Within v2-sregTM, orthorhombic TaCo [Pmma] (in the TaIr lattice) is found to have a density of states N(E) averaged over approximately EF ± 0.4 eV of 1.152 states/eV per atom.
Within HSE06, monoclinic Nb10Mo [C2/m] (under 2 GPa) is found to have a density of states N(E) averaged over approximately EF ± 0.4 eV of 0.997 states/eV per atom.
Within r²SCAN+SOC, tetragonal Ta2Ir5RuGe4 [I4/mmm] is found to have a density of states N(E) averaged over approximately EF ± 0.4 eV of 0.418 states/eV per atom.
monoclinic Ir8Ni3 [C2/m] (under 5 GPa) was studied in PBEsol, where its density of states N(E) averaged over approximately EF ± 0.4 eV equals 1.153 states/eV per atom.
Within r²SCAN+D3(BJ), trigonal HfSn3S5Te3 [P3m1] is found to have a density of states N(E) averaged over approximately EF ± 0.4 eV of 0.208 states/eV per atom.
Within LDA, monoclinic GeInSbTe4 [Cm] (in the GeBiSbTe4 lattice) is found to have a density of states N(E) averaged over approximately EF ± 0.4 eV of 0.272 states/eV per atom.
Within WC, PuNi3-type YNi3 is found to have a density of states N(E) averaged over approximately EF ± 0.4 eV of 1.011 states/eV per atom, a near-EF spin polarization of -7.82 % and a highest spin magnetic moment among all atomic sites of 0.121 μ_B. Experimentally, it has an ordered moment of 0.057 μB (for Ni, neutron diffraction).
Within v2-sregTM, TiW2CrN4 [P3m1] (P3m1 order with 14% unlike pairs) is found to have a density of states N(E) averaged over approximately EF ± 0.4 eV of 0.547 states/eV per atom.
rhombohedral As8Te3 [R-3m] ((0001) plane strained biaxially by -4.5%) was studied in BEEF-vdW, where its density of states N(E) averaged over approximately EF ± 0.4 eV equals 0.289 states/eV per atom.
Within HSEsol, Ir3CuAl4 [P4/mmm] is found to have a density of states N(E) averaged over approximately EF ± 0.4 eV of 0.157 states/eV per atom.
Within AM05, LaCoNb2O7Br [P4/mmm] (+1.5% biaxial strain in the (001) plane, other dimensions held) is found to have a density of states N(E) averaged over approximately EF ± 0.4 eV of 0.380 states/eV per atom, a near-EF spin polarization of -80.78 % and a highest spin magnetic moment among all atomic sites of 2.509 μ_B.
Within PBEsol, orthorhombic Ca2CoCuO4 [Immm] (ordered Immm structure with 100% unlike-atom pairs) is found to have a density of states N(E) averaged over approximately EF ± 0.4 eV of 0.588 states/eV per atom, a near-EF spin polarization of -72.24 %, a highest Γ-point phonon frequency of the simulation cell of 660.3 cm^-1, a highest spin magnetic moment among all atomic sites of 2.165 μ_B and an energy relative to the ordered Cmmm structure of -5.031 meV per atom.
monoclinic Li3MgRh4Zn4 [Cm] was studied in PBEsol, where its density of states N(E) averaged over approximately EF ± 0.4 eV equals 0.499 states/eV per atom, its isotropic shear modulus μ (Hill approximation) equals 40.31 GPa, its Hill Young's modulus EH equals 108.1 GPa, its Hill-averaged Poisson ratio equals 0.340, its longitudinal sound velocity vl (polycrystalline) equals 4.713 km s⁻¹ and its transverse wave speed cT in a polycrystalline solid equals 2.318 km s⁻¹.
Within r2SCAN, BeTl2PbTe4 [Fmm2] is found to have a density of states N(E) averaged over approximately EF ± 0.4 eV of 0.352 states/eV per atom.
Within PBEsol, trigonal Ba5V5O14 [P-3m1] ((0001) plane strained biaxially by +1.5%) is found to have a density of states N(E) averaged over approximately EF ± 0.4 eV of 0.402 states/eV per atom, a near-EF spin polarization of 50.98 % and a highest spin magnetic moment among all atomic sites of 1.128 μ_B.
monoclinic V4AgAuS8 [Cm] (under 3 GPa) was studied in HLE17, where its density of states N(E) averaged over approximately EF ± 0.4 eV equals 0.633 states/eV per atom.
Within PBEsol, rhombohedral ZrTi6Sn4 [R-3m] ((0001) plane strained biaxially by +2%) is found to have a density of states N(E) averaged over approximately EF ± 0.4 eV of 1.083 states/eV per atom, an E_strained − E_unstrained of 10.69 meV per atom and an average in-plane stress (tensile positive) of 4.468 GPa.
Within r2SCAN, InAu2Bi [Amm2] is found to have a density of states N(E) averaged over approximately EF ± 0.4 eV of 0.362 states/eV per atom and an energy relative to the ordered Pmmn structure of 14.93 meV per atom.
TiNbSi4 [C2/m] (+3% biaxial strain in the (001) plane, other dimensions held) was studied in MS2, where its density of states N(E) averaged over approximately EF ± 0.4 eV equals 0.429 states/eV per atom.
Within r2SCAN, monoclinic Sc3Ti3P2As3Sb [Cm] (in the Y3Sc3P2As3Sb lattice) is found to have a density of states N(E) averaged over approximately EF ± 0.4 eV of 0.549 states/eV per atom.
cubic BaPtPb [P2_13] was studied in r2SCAN (remark: doubtful: the average over energy may be far from the value at the Fermi level itself, and can even change the other way), where its density of states N(E) averaged over approximately EF ± 0.4 eV equals 0.364 states/eV per atom.
Within optB88-vdW, tetragonal ordered PdCoSi0.75Ge0.25 [I4mm] is found to have a density of states N(E) averaged over approximately EF ± 0.4 eV of 0.921 states/eV per atom.
Within HSE06, rhombohedral AmBi [R-3m] is found to have a density of states N(E) averaged over approximately EF ± 0.4 eV of 0.785 states/eV per atom and a highest spin magnetic moment among all atomic sites of 6.532 μ_B.
trigonal Ir7Ge2Si2 [P3m1] was studied in vdW-DF-cx, where its density of states N(E) averaged over approximately EF ± 0.4 eV equals 0.565 states/eV per atom.
monoclinic Lu6O3N2 [C2/m] (ε_biax = +1.5% in the (100) plane, all other strains zero) was studied in HSE06, where its density of states N(E) averaged over approximately EF ± 0.4 eV equals 0.295 states/eV per atom.
Within PBEsol, PtTe [P42/m] is found to have a density of states N(E) averaged over approximately EF ± 0.4 eV of 0.247 states/eV per atom.
Within OFR2, Ir2In5 [C2/c] is found to have a density of states N(E) averaged over approximately EF ± 0.4 eV of 0.287 states/eV per atom.
tetragonal YGe3 [I4/mmm] was studied in r2SCAN, where its density of states N(E) averaged over approximately EF ± 0.4 eV equals 0.396 states/eV per atom.
trigonal Ba3CaGe2O9 [P-3m1] (in the Ba3CaSn2O9 lattice) was studied in PBEsol, where its density of states N(E) averaged over approximately EF ± 0.4 eV equals 0.749 states/eV per atom.
Within PBEsol, monoclinic La3GeS2 [C2/m] (Immm configuration) is found to have a density of states N(E) averaged over approximately EF ± 0.4 eV of 0.373 states/eV per atom.
BaMgAg2Al [C2] was studied in r2SCAN, where its density of states N(E) averaged over approximately EF ± 0.4 eV equals 0.551 states/eV per atom and its energy relative to the ordered I-4m2 structure equals 1.352 meV per atom.
orthorhombic lead dioxide [Pnma] was studied in r2SCAN, where its density of states N(E) averaged over approximately EF ± 0.4 eV equals 0.554 states/eV per atom.